DFT results

crystal, space group, functional, G-modulus [GPa], Young's modulus E [GPa], experimental value
V2WMo, F-43m, r2SCAN meta-GGA, 64, 176, -
NiAs-type palladium antimonide, -, GGA-PBEsol, 33, 91, -
In9Ni2K, P6/mmm, GGA-PBEsol, 23, 61, -
VMnLiF6, P321, r2SCAN+U, 28, 75, -
Ti2ErNaO6, Pmn21, r2SCAN+rVV10, 94, 241, -
L21 AlHfCo2, -, r2SCAN meta-GGA, 109, 267, -
ScYSe3, Cmcm, r2SCAN+rVV10, 35, 90, -
delta1-molybdenum mononitride, -, r2SCAN meta-GGA, 180, 465, MoN (P63mc): shear modulus 190 GPa (ultrasonic sound velocities)
stannite copper magnesium tin selenide, -, r2SCAN meta-GGA, 22, 59, -
Ru2ScB3, Cmcm, GGA-PBEsol, 157, 393, -
ZnNi2La2, Immm, r2SCAN meta-GGA, 20, 54, -
CuAcOS, P4/nmm, r2SCAN meta-GGA, 40, 103, -
ZnHg3S4, P-43m, r2SCAN+rVV10, 17, 47, -
Hf2N2S, Immm, r2SCAN+rVV10, 72, 186, -
Cr2BaRb2O8, R-3m, r2SCAN+U, 18, 46, -
Sn2BeMgAs4, I-4, r2SCAN+rVV10, 33, 84, -
Ag2GeS3, Cc, r2SCAN meta-GGA, 16, 41, -
Zn7Pd4La3, Immm, r2SCAN meta-GGA, 21, 59, -
V3Sr2O9, Cc, r2SCAN meta-GGA, 40, 105, -
Zr5YO12, P1, r2SCAN meta-GGA, 83, 218, -
Ba2Ti6O13, C2/m, r2SCAN meta-GGA, 71, 182, -
Cd3Cs2Te4, Ibam, r2SCAN+rVV10, 10, 26, -
BaIn2Bi, Cmcm, DFT-LDA, 17, 45, -
Ti4HfN, C2/c, GGA-PBEsol, 69, 179, -